Ga5Al3TeSe7 (space group P3m1), -1.5% biaxial strain in the (0001) plane by HSE06+D3 -> a 3.736 Å, lattice parameter c 33.49 Å, density 4.554 g/cm^3, average nearest-neighbor distance ⟨d_NN⟩ 2.456 Å, shortest Te–neighbor distance in the first coordination shell 2.581 Å, maximum distance from Te to its first-shell neighbors 2.581 Å
K2ScH5 (space group No. 123) by MS2 -> E_f -0.36 eV/atom
GaAl4As5 (space group I-4m2), +1% uniaxial strain along [110] by GFN1-xTB (tight binding) -> V/N 22.2 Å³/atom
TaSe2 (space group No. 166), +0.8% uniaxial strain along [1-100] by rev-vdW-DF2 -> density of states within about 0.2 eV of the Fermi energy 0.554 states/eV per atom, mean carrier speed at the Fermi energy 4.924 10⁵ m/s, strain energy per atom 0.514 meV atom⁻¹, tension-positive uniaxial stress 0.932 GPa
Mn4CoAl5 (space group No. 123), +1% biaxial strain in the (001) plane, other dimensions held by PBEsol+DMFT -> largest local d moment surviving at long times in the paramagnet 2.626 Bohr magnetons, largest instantaneous d-electron local moment 3.011 Bohr magnetons
Nb4TaC5 (space group No. 87) by PET-OMAD-S (machine-learned potential) -> elastic constant C44 103.2 GPa, ν_H 0.285, longitudinal wave velocity of the polycrystalline aggregate 7.066 km/s, transverse wave speed c_T in a polycrystalline solid 3.873 km/s, elastic Debye temperature θ_D 577.9 K
Pt3AgCu4 (space group No. 25), -3% uniaxial strain along [010], other dimensions held by optB88-vdW -> density of states within about 0.2 eV of the Fermi energy 0.454 states/eV per atom
SrBi2S4 (space group No. 63) by r²SCAN+D3(BJ) -> electron effective mass m* 0.25 mₑ
In3Sc2N5 (space group C2/m), +2% uniaxial strain along [001] by DFT (r2SCAN) -> calculated lowest direct band-gap energy E_dir 2.043 eV
infinite-layer GdNiO2, at 8 GPa by DFT (r2SCAN) -> V/N 11.4 Å³/atom
InAl3STe5 (space group No. 8) by DFT (r2SCAN) -> electron effective mass m* 0.32 mₑ
Ca2N2Br (space group No. 15) by DFT (r2SCAN) -> shortest Ca–neighbor distance in the first coordination shell 2.236 Å, maximum distance from Ca to its first-shell neighbors 2.710 Å
SnCl2F (space group No. 139), at 6 GPa by PBEsol+D3(BJ) (remark: doubtful: the cell isn't fully relaxed) -> calculated E_gap 0.00 eV
NaCuC2 (space group No. 123) by MGGAC -> directionally averaged hole effective mass (harmonic mean) 1.641 mₑ
KNaUCl6 (space group No. 8) by DFT-PBEsol -> magnetic moment 0.22 Bohr magnetons per atom
InGa4Sb5 (space group No. 44) by revM06 -> calculated lowest direct band-gap energy E_dir 1.715 eV
C4H4N8 (space group P21/c), at 0.5 GPa by HSE06+D3 -> maximum distance from H to its first-shell neighbors 1.077 Å, change in cell volume -3.268 %
CaSnO3 (space group No. 148) by GLLB-SC (remark: doubtful) -> directionally averaged hole effective mass (harmonic mean) 2.696 mₑ
C15 LaIr2 by CHGNet 0.3.0 (machine-learned potential) -> V/N 19.5 Å³/atom; vs lab value: volume 18.92 Å³/atom (diffraction)
Ti2Ag3 (space group No. 139), at 10 GPa by hybrid DFT (HSE06) -> V/N 16.1 Å³/atom
Mn2Co4AlSn (space group No. 166), on the lattice of Mn2Co4AlGe by PET-OMat-S (machine-learned potential) -> K_0 239 GPa
H-type La2Si2O7, +1.5% uniaxial strain along [010] by hybrid DFT (HSE06) -> calculated lowest direct band-gap energy E_dir 6.807 eV
Ti2CrN (space group R3m) by DFT (r2SCAN) -> magnetic moment 0.67 Bohr magnetons per atom
Zr4In2AlGa (space group No. 65), -2% biaxial strain in the (001) plane by DFT-PBEsol (remark: doubtful) -> strain energy per atom 10.56 meV atom⁻¹
MnLi3Zn4 (space group No. 123) by MACE-MPA-0 (machine-learned potential) -> isotropic shear modulus μ (Hill approximation) 20.90 GPa, Young's modulus (Voigt–Reuss–Hill average) 53.75 GPa, elastic constant C11 79.84 GPa, elastic constant C12 15.16 GPa, elastic constant C13 38.11 GPa, elastic constant C33 42.25 GPa
Zr4Pt4SnGeSi2 (space group No. 6), +1.2% uniaxial strain along [001] by hybrid DFT (HSE06) -> calculated E_gap 1.47 eV
MgCdZnS3 (space group No. 186) by BLYP -> E_f -1.16 eV/atom
YSc2Ga3N6 (space group No. 8) by DFT-PBEsol -> ⟨d_NN⟩ (Ga site, 6-fold coordination) 2.215 Å
MnNF (space group No. 31), at 8 GPa by DFT-PBEsol (remark: doubtful: it relaxed to a cell whose proportions differ from the given one's by over 8%) -> magnetic moment 0.00 Bohr magnetons per atom
Pd5Ag4 (space group No. 139) by EAM (force field) -> K_0 146 GPa
Al3B3N4P2 (space group No. 156) by r²SCAN+rVV10 -> density 3.031 g/cm^3, average nearest-neighbor distance ⟨d_NN⟩ 1.732 Å, a 2.901 Å, lattice parameter c 17.39 Å, mean first-shell distance ⟨R⟩ for the Al site 1.832 Å
NiCuAl3 (space group No. 44) by DFT (r2SCAN) -> calculated E_gap 0.00 eV